Simulation summary

ZrAl2Ga in I4/mmm
functional: HSE06
elastic stiffness coefficient c13: 43.05 GPa
elastic stiffness coefficient c33: 221.2 GPa
elastic stiffness coefficient c44: 92.73 GPa
polycrystalline Poisson's ratio ν (Hill average): 0.183
longitudinal sound velocity vl (polycrystalline): 6.684 km/s
transverse sound velocity vt of the polycrystalline aggregate: 4.164 km/s

Na2CdSe2 in P3m1
functional: r²SCAN
volume per atom: 25.0 Å^3/atom

PbAlBHfSe6 in R3
functional: SCAN+rVV10
volume per atom: 25.2 Å^3/atom

Sr2CaO3 in P-3m1
functional: SOGGA
softest optical mode frequency at q = 0 (negative if unstable): 99.52 1/cm
average ε∞: 3.939
directionally averaged long-wavelength refractive index: 1.985
birefringence Δn (ne − no): 0.001

caesium sulfide (Cs2S) in Fm-3m
functional: HSE06
computed Eg^dir: 3.474 eV

Mg2AgAl in P63/mmc
functional: r²SCAN
volume per atom: 19.2 Å^3/atom

GeSi2 in P3m1
functional: HSE06
computed energy gap: 1.12 eV

cobalt monoboride (CoB) in Pnma, under biaxial strain of -0.8% in the (001) plane
functional: r²SCAN+rVV10
volume per atom: 7.4 Å^3/atom
measured: unstrained CoB (Pnma): volume 7.86 Å³/atom (diffraction)